formula; symmetry; system; theory; remark; result; measured
Rb2TeO4; I-42m; -; r2SCAN+D3(BJ)-ATM; -; cell volume per atom 29.0 Å3/atom; -
Rh-Cu-Al compound Rh2CuAl; Fm-3m; -; DFT (LDA); -; "electronic DOS in a window of about ±0.2 eV centered on the Fermi energy 0.960 states/eV per atom; Fermi velocity averaged over the Fermi surface 3.544 10⁵ m/s"; -
HfTiAsP; P63mc; -; DFT-PBEsol; -; "C33 248.0 GPa; C44 139.7 GPa; ν (Hill average) 0.239; aggregate compressional wave velocity VP 5.690 km s⁻¹; polycrystalline shear wave velocity 3.333 km s⁻¹; Debye characteristic temperature from elastic data 427.7 K"; -
ZrNb2TaS8; P3m1; -; rVV10; -; calculated band-gap energy 0.00 eV; -
HfTiNS; P-3m1; -; RPA@r2SCAN; -; E_form -1.65 eV atom⁻¹; -
LaSe2 (lanthanum selenide); Immm; (010)-plane biaxial strain: +0.75%; DFT-r2SCAN; -; cell volume per atom 30.1 Å3/atom; -
RbKTl2BrCl3; Pm; -; DFT-r2SCAN; -; cell volume per atom 34.7 Å3/atom; -
MnRh2Sn; I4/mmm; -; PBEsol+SOC; -; net spin moment 0.00 μB/atom; MnRh2Sn (L21, Fm-3m): saturation moment per atom 0.775 μB (spontaneous magnetisation at 4.2 or 5 K)
Ta3WAs4 (tantalum tungsten arsenide); C2; -; DFT-r2SCAN; -; E_form -0.44 eV atom⁻¹; -
Pt-In compound Pt3In; I4/mmm; -; r2SCAN+SOC; -; cell volume per atom 16.2 Å3/atom; Pt3In (Pm-3m): volume 15.86 Å³/atom (diffraction)
MgBeZn2S4 (magnesium beryllium zinc sulfide); P3m1; -; DFT-r2SCAN; -; lowest ω_opt(Γ) (< 0 if imaginary) 59.00 cm^-1; -
Li2ScTlS2Se2; P1; -2.25% strain along [010], no Poisson relaxation; DFT-HSE06; -; lowest ω_opt(Γ) (< 0 if imaginary) 64.49 cm^-1; -
TiRu4Zn2Ge (titanium ruthenium zinc germanide); P4/mmm; -; DFT-PBEsol; -; bulk modulus B0 229 GPa; -
SbBN2; P-4m2; -; optB88-vdW; doubtful: it relaxed to a cell whose proportions differ from the given one's by over 8%; calculated band-gap energy 0.00 eV; -
PdZn2; Fm-3m; on the lattice of PdAl2; WC; -; "electronic DOS in a window of about ±0.2 eV centered on the Fermi energy 0.312 states/eV per atom; Fermi velocity averaged over the Fermi surface 10.89 10⁵ m/s"; -
Na2MgZrSe4; P2/m; -0.5% biaxial strain in the (010) plane; DFT-HSE06; -; calculated smallest valence-to-conduction band gap at the same k-point 1.496 eV; -
MgCd2Te3; P3m1; -; GLLB-SC; -; calculated band-gap energy 1.89 eV; -
PdP2O6; Pmna; +3% [100] uniaxial strain; DFT-PBEsol; without LO-TO splitting; ω_max(Γ) 1160 cm^-1; -
GaAl2N3 (gallium aluminum nitride); P4/nmm; pressure: 10 GPa; DD-r2SCANH; -; calculated band-gap energy 4.66 eV; GaAl2N3 (alloy, P63mc): band gap 4.87 eV (film, optical transmittance and reflectance)
Na3Li3TePo2; Imm2; +2.25% [001] uniaxial strain; HISS+SOC; -; calculated smallest valence-to-conduction band gap at the same k-point 2.067 eV; -
TaZrC; P31m; on the lattice of TaNbC; DFT-PBEsol; -; "phonon resistivity ρph perpendicular to c at T = 300 K 67.19 μΩ·cm; phonon-limited resistivity along the c axis at 300 K 58.62 μΩ·cm; electron-phonon coupling parameter 0.453; conduction-electron mean free path at 300 K 3.248 nm"; -
Na2Zn2GeSn; P-6m2; -; PET-OMat-S (machine-learned potential); -; cell volume per atom 21.1 Å3/atom; -
ZrNb3Al2C2 (zirconium niobium aluminum carbide); P3m1; -; DFT-HSE06; doubtful: it includes the strain energy of another functional's geometry; E_form -0.70 eV atom⁻¹; -
NbH (niobium hydride); Cccm; -; PET-MAD-S 1.6 (machine-learned potential); -; cell volume per atom 10.4 Å3/atom; -
Sc2InN3 (scandium indium nitride); Immm; pressure: 10 GPa; DFT-r2SCAN; -; calculated band-gap energy 1.53 eV; -
Zr3S3Se2Te; P3m1; (0001)-plane biaxial strain: -1.6%; HSE06+D3(BJ); -; cell volume per atom 22.6 Å3/atom; -
MgZn2O3 (magnesium zinc oxide); I-4m2; (001)-plane biaxial strain: +1%; MS1; -; cell volume per atom 12.1 Å3/atom; -
CuGaSi2O6; R32; -; DFT-HSE06; -; E_form -1.92 eV atom⁻¹; -
V2O (vanadium oxide); P-3m1; -; DFT-PBEsol; without LO-TO splitting; ω_max(Γ) 500 cm^-1; -
Be4Se3O; P-43m; -; DFT-r2SCAN; -; "ρ 4.248 g/cm3; mean nearest-neighbor separation 1.946 Å; a-axis lattice constant 4.834 Å; ⟨d⟩ from the Se site to its 4 NNs 2.215 Å"; -
KAl2F7 (potassium aluminum fluoride); Cmmm; -; SevenNet-0+D3(BJ) (machine-learned potential); doubtful: the cell is unstable against strain in DFT; "Hill shear modulus 38.10 GPa; Young's modulus (Voigt–Reuss–Hill average) 101.8 GPa; ν (Hill average) 0.336; aggregate compressional wave velocity VP 6.778 km s⁻¹; polycrystalline shear wave velocity 3.368 km s⁻¹; Debye characteristic temperature from elastic data 503.3 K"; -
Zn6S2Se3Te; P3m1; -; r2SCAN+rVV10; -; E_form -0.80 eV atom⁻¹; -